Computed values

HSE06 hybrid DFT run on Cr₃MnSe₈ (R3̄m), -3% isotropic strain within the (0001) plane finished: largest atomic spin magnetic moment = 3.563 μB
r2SCAN meta-GGA run on NaGdO₂ (R3̄m) finished: largest atomic spin magnetic moment = 6.749 μB
HSE06 hybrid DFT run on LiCrTe₂ (P3̄m1), spin spiral, turn angle 120° finished: largest atomic spin magnetic moment = 3.328 μB, total energy with respect to the solution started from parallel spins = -7.816 meV per Cr atom [measured: LiCrTe2 (P-3m1): ordered moment = 2.36 μB (for Cr, 4 K, neutron powder diffraction)]
r2SCAN meta-GGA run on InMnGaCl₆ (P312), magnetic moments reversed on every other (0001) plane finished: largest atomic spin magnetic moment = 4.493 μB